Computed values

compound, symmetry, system, functional, remark, result, measured
NaCu2AsSe4, P-42m, -, PET-OMAD-S (machine-learned potential), -, formation energy -0.16 eV/atom, -
Ba₂FeZnN (barium iron zinc nitride), P4/mmm, -, SevenNet-l3i5 (machine-learned potential), not the ground state, bulk modulus 49 GPa, -
Sn₆Pb₅Si₅ (tin lead silicide), P3m1, at the lattice parameters of Sn₆Ge₅Si₅, r2SCAN, -, density of states within about 0.4 eV of the Fermi level 0.191 states/eV per atom, -
AuRhGeS₄, Imma, ε_biax = -1.5% in the (100) plane, PET-OMat-S (machine-learned potential), -, volume 18.7 Å³/atom, -
intermetallic FeRu₄In₅, P4/mmm, -, PBEsol+DMFT, -, largest lasting moment of a d shell in the paramagnet 2.102 μB; largest instantaneous moment of a d shell 2.458 μB, -
intermetallic Ti₅CrMn₆, Immm, pressure: 10 GPa, mBEEF, -, calculated band gap 0.00 eV, -
Ca₂HFBr₂, P4̄m2, -, PBEsol, doubtful: it relaxed to a cell whose proportions differ from the given one's by over 8%; without LO-TO splitting, highest zone-center phonon 950 cm-1, -
CuBiTe (copper bismuth telluride), C2/c, -, PBEsol, -, lowest optical phonon at the zone centre (negative if imaginary) 22.17 cm⁻¹, -
intermetallic CoAu₂AgIn₂, R3m, at the lattice parameters of PdAu₂AgIn₂, PBEsol+DMFT, -, largest lasting moment of a d shell in the paramagnet 1.810 μB; largest instantaneous moment of a d shell 1.936 μB, -
In₃B₂Sb₅, I4̄m2, -, PET-OMat-S (machine-learned potential), -, elastic constant C44 28.18 GPa; Poisson's ratio (Hill average) 0.306; Vickers hardness (empirical estimate) 3.516 GPa; longitudinal speed of sound in a polycrystal 3.815 km/s; transverse speed of sound in a polycrystal 2.016 km/s; elastic Debye temperature 220.3 K, -
Sc₂SbSe, R3̄m, -, r2SCAN+SOC, doubtful: it includes the strain energy of another functional's geometry, formation energy -1.47 eV/atom, -
FeTe, P63/mmc, -, r2SCAN+SOC, -, "density of states within about 0.2 eV of the Fermi level 0.895 states/eV per atom; largest spin moment on one atom 2.843 μB; largest orbital moment on one atom, in size 0.054 μB", "FeTe (P4/nmm): ordered moment 2.3 μB (for Fe, approximate)"
intermetallic Fe₂Co₂Ga, R3̄m, -, PET-OMat-S (machine-learned potential), without LO-TO splitting, highest zone-center phonon 262 cm-1, -
Ga₄Sb₃PS₄, Cm, -, PET-OMat-S (machine-learned potential), doubtful: it relaxed to a cell whose proportions differ from the given one's by over 8%; without LO-TO splitting, highest zone-center phonon 336 cm-1, -
BaPtN (barium platinum nitride), P4₂/mmc, +4.5% [100]/[001] shear strain, BEEF-vdW, -, density of states within about 0.2 eV of the Fermi level 0.329 states/eV per atom; energy relative to the unstrained cell 4.127 meV/atom; shear stress 1.358 GPa, -
RaPtCl6, R-3m, +0.75% biaxial strain in the (0001) plane, HSE06, -, calculated band gap 3.06 eV, -
ordered Cu₂Zn₀.₅Cd₀.₅O₄, F4̄3m, -, r2SCAN, -, onset of strong absorption (10 per μm) 1.384 eV; reflectance at 589 nm 37.04 %; refractive index at 589 nm 3.150; extinction coefficient at 589 nm 1.670; refractive index at 193 nm 1.308; extinction coefficient at 193 nm 0.532, -
intermetallic YCuAlGa, Cmc2₁, -, HSE06, -, volume 18.0 Å³/atom, -
Rh (rhodium metal), Fm3̄m, "ε_[110] = +2%, uniaxial", CHGNet 0.3.0 (machine-learned potential), -, volume 14.3 Å³/atom, unstrained Rh (Fm-3m): volume 13.75 Å³/atom (diffraction)
C₁₀H₄Cl₂N₄S₄, P2₁/c, -, HISS, -, calculated band gap 1.67 eV, -
MnNiAl2, P4/mmm, -, LDA+SOC, -, magnetic moment 0.53 μB/atom, "Ni0.5Mn0.5Al (alloy, Pm-3m): saturation moment per atom 0.385 μB (4 K, vibrating sample magnetometry)"
Ru2NiGeSi2, P4/mmm, -, optB86b-vdW, -, formation energy -0.36 eV/atom, -
Cu₂CoHfSe₄ (copper cobalt hafnium selenide), I4̄2m, -, r2SCAN, -, calculated band gap 0.42 eV, -
intermetallic TiCo₅, F4̄3m, -, EAM (force field), -, volume 12.4 Å³/atom, -